First-principles data

Within r²SCAN+D3(BJ)-ATM, PdAu4Cu3Sn4 in C2/m is found to have an atomic volume of 18.1 Å^3/atom. Within rigid-ion Morse (force field), GeSiO4 in R-3m is found to have an atomic volume of 18.9 Å^3/atom. Within r2SCAN, Pb2CdSeTe2 in I4mm (biaxial ε∥ = +3%, (001) plane) is found to have an atomic volume of 32.5 Å^3/atom. Within PBEsol, SrAl2ZrO6 in I-42m (external pressure of 5 GPa) is found to have an atomic volume of 9.9 Å^3/atom. Co4HfZrSi4 in Cmmm (ε_[010] = -1.5%, uniaxial) was studied in PBE, where its atomic volume equals 13.4 Å^3/atom. CoNi3Si4 in Pm was studied in r2SCAN, where its atomic volume equals 11.8 Å^3/atom. Ti8Al2C3N3 in P-3m1 was studied in PBEsol, where its atomic volume equals 11.5 Å^3/atom. Within PBEsol, Na4MgCd in I422 is found to have an atomic volume of 30.8 Å^3/atom. Within r2SCAN, Sr3Bi2O8 in R-3m is found to have an atomic volume of 16.9 Å^3/atom. Within PBEsol, IrSn2 in Fm-3m (external pressure of 4 GPa) is found to have an atomic volume of 20.6 Å^3/atom. Measurements on IrSn2 (Fm-3m) at ambient pressure find a volume of 21.22 Å³/atom (diffraction). bromargyrite (AgBr) was studied in PET-OMat-S+D3(BJ) (machine-learned potential), where its atomic volume equals 23.5 Å^3/atom. Experimentally, AgBr (Fm-3m) has a volume of 24.04 Å³/atom (diffraction). Within PET-OMat-S (machine-learned potential), Ba2CrMnO6 in P-3m1 (+1% biaxial strain in the (0001) plane) is found to have an atomic volume of 14.7 Å^3/atom.